Compound, System, Functional, Average volume per atom [Å3/atom], experiment
stannite Cu2HgGeS4, "ε_[110] = -0.75%, uniaxial", MACE-MPA-0 (machine-learned potential), 20.5, unstrained Cu2HgGeS4 (I-42m): volume 19.84 Å³/atom (diffraction)